Simulation summary

TiGeO4 (I4_1/a, no. 88) | GGA-PBEsol | lattice constant a: 4.699 Å | lattice constant c: 10.22 Å | density: 5.431 g/cm³ | mean distance to the nearest neighbour: 1.817 Å | shortest distance between two atoms: 1.785 Å
Bi2Te3 (R-3m), sheet, 1 layer | PBE+D3 | calculated smallest direct gap: 1.328 eV [experiment: bulk Bi2Te3 (R-3m): smallest direct gap 0.18 eV]
Ba2ZrRuO6 (P4/mmm) | MACE-MPA-0 (machine-learned potential) | volume: 14.5 Å³ per atom
LaLuO3 (Pnma), (100) surface, 8.8 Å film | GGA-PBE | ionization potential: 5.11 eV
B20 MnSi (P213), Zn substituting for Si, 12.5% Zn | GGA-PBE | density of states within about 0.4 eV of the Fermi level: 0.719 states/eV per atom | spin polarisation near the Fermi level: -14.47 % | net spin moment of the cell: 9.561 μB | largest spin moment on one atom: 1.613 μB
WMoSe2Te2 (P-6m2), neutral Se vacancy, 24-atom cell, from the pure elements | optB88-vdW (remark: doubtful: it includes the strain energy of another functional's geometry) | formation energy: 3.67 eV
ordered SbSBr0.5I0.5, point defect Se_I in a sheet, with 25% selenium | GGA-PBEsol (remark: doubtful) | electron affinity: 5.40 eV
AlN (Fm-3m), (110) surface, 4.3 Å film | PET-MAD-S 1.6 (machine-learned potential) | surface energy: 3.79 J/m²
GeTe, (100) thin film, ~12 Å thick, outermost Ge replaced by Pb | HSE03 | ionization potential: 4.02 eV
2H-MoTe2 (P6_3/mmc, no. 194), point defect V_Mo⁰, biaxial ε∥ = +2% on (0001), 24 atoms/cell | rev-vdW-DF2 | mean outward shift of the defect site's first shell of neighbours: -0.044 Å | largest shift of a host atom: 0.062 Å
BaHfZn2 (P4/mmm), (110) surface, 9.9 Å film | GGA-PBE | density of states within about 0.2 eV of the Fermi level: 0.828 states/eV per atom
KLiTa2O6 (R3), neutral K interstitial, 30-atom cell, from the pure elements | GGA-PBE (remark: doubtful: it includes the strain energy of another functional's geometry) | formation energy: 0.38 eV
ordered AlP0.2As0.6Sb0.2 (Imm2, no. 44) | GGA-PBE | lattice constant a: 4.093 Å | lattice constant b: 4.094 Å | lattice constant c: 28.89 Å | density: 3.516 g/cm³ | mean distance to the nearest neighbour: 2.486 Å | shortest distance between two atoms: 2.430 Å
ordered Ta0.5Nb0.5As0.5P0.5 (Cm, no. 8) | LAK (remark: doubtful: it includes the strain energy of another functional's geometry) | formation energy: -0.79 eV per atom
(100)-oriented Pd2SrGe2 surface (I4/mmm, no. 139), 8.7 Å thin film | WC | work function: 3.54 eV
MgGeN2 (R3m), C substituting for N (next to 1 Ge), 1 in 32 | GGA-PBE | lattice constant a: 3.238 Å | lattice constant c: 16.38 Å | mean distance from the doped site to its nearest neighbour: 1.845 Å | change in volume per atom: 0.617 %
Zn2MgO3 (Pmm2, no. 25), point defect Ag_Zn (site 3 of 3), with 12.5% silver | r²SCAN | calculated widest gap near the Fermi level: 1.306 eV | calculated gap between filled and empty levels: 0.000 eV [experiment: Zn2MgO3 (alloy, P63mc): band gap 3.99 eV (film, optical transmission)]
Hf2CdCuO6 (R3, no. 146) | GGA-PBEsol | volume: 12.0 Å³ per atom
Hf2CO (R-3m), neutral O vacancy, 28-atom cell | r²SCAN | density of states within about 0.4 eV of the Fermi level: 0.283 states/eV per atom
(0001)-oriented alpha-quartz SiO2 surface, 12.9 Å thin film | PBE0@PBE | calculated smallest direct gap: 6.388 eV [experiment: bulk SiO2 (P42/mnm): optical gap 8.75 eV (single crystal, 290 K, optical absorption threshold)]
Y3Sc4N7 (C2/m, no. 12), point defect Ca_Sc (site 1 of 2), 1 out of 12 | GGA-PBEsol | lattice constant a: 10.93 Å | lattice constant b: 3.304 Å | lattice constant c: 9.884 Å | mean distance from the doped site to its 6 nearest neighbours: 2.408 Å | change in volume per atom: 1.171 %
VTaC2 (R-3m), Hf substituting for Ta, 14.3% Hf | GGA-PBE | lattice constant a: 3.084 Å | lattice constant c: 14.93 Å | mean distance from the doped site to its 6 nearest neighbours: 2.239 Å | change in volume per atom: 0.701 %
SnSi7GeC7 (R3m, no. 160) | DFT-LDA | formation energy: 0.21 eV per atom
(001)-oriented pyrite-type PdSb2 surface, 6.6 Å thin film | GGA-PBE (remark: doubtful) | density of states within about 0.2 eV of the Fermi level: 0.304 states/eV per atom
(010)-oriented In3PAsSb surface (Cm, no. 8), 4.4 Å thin film | GGA-PBEsol | ionization potential: 5.08 eV
Cu3Au-type Pt3Mn, point defect Cu_Mn, 1 out of 8 | GGA-PBE | density of states within about 0.4 eV of the Fermi level: 0.860 states/eV per atom | spin polarisation near the Fermi level: 24.64 % | net spin moment of the cell: 29.26 μB | largest spin moment on one atom: 3.783 μB
AlLiH4 (I4_1/a, no. 88), point defect V_Li⁰, pure-element reservoirs, 60-atom supercell | GGA-PBE (remark: doubtful: it includes the strain energy of another functional's geometry) | formation energy: 3.58 eV
(11-20)-oriented ordered AlP0.5As0.5 surface (R3m, no. 160), 7.9 Å thin film | revPBE+D3(BJ) | electron affinity: 4.10 eV
(110)-oriented NiPtSi2 surface (P4mm, no. 99), 4.6 Å thin film | DFT-LDA | density of states within about 0.2 eV of the Fermi level: 0.244 states/eV per atom
Ta2YLaO8 (P2, no. 3), point defect Y_i⁰, pure-element reservoirs, 24-atom supercell | SevenNet-0 (machine-learned potential) | formation energy: 3.02 eV
(110)-oriented Zr2CN surface (P4/mmm, no. 123), 13.8 Å thin film | r2SCAN+SOC (remark: doubtful: it includes the strain energy of another functional's geometry) | surface energy: 1.57 J/m²
SnTaBa2O6 (P4/mmm, no. 123) | MACE-MPA-0 (machine-learned potential) | bulk modulus: 99 GPa